First-principles data

TaCoNi₂ in Amm2, No. 38 by DFT (r2SCAN) → crystal density 12.50 g/cm³, formation energy ΔEcp relative to the most competing phases 12 meV per atom, cohesive energy per atom 5.72 eV/atom, Fermi-level density of states 0.21 per eV per atom
BiScO4 in P2/c by r2SCAN+rVV10 → crystal density 7.04 g/cm³, formation energy ΔEcp relative to the most competing phases 18 meV per atom, cohesive energy per atom 5.23 eV/atom
Na3WN3 in Cc by DFT (r2SCAN) → mean atomic volume 15.2 Å³/atom; vs measured: volume = 15.37 Å³/atom (293 K, diffraction)
Ba₃W₂O₉ in R-3c, No. 167 by strained cells' levels (r2SCAN, without spin-orbit coupling) → electron DP constant 1.3 eV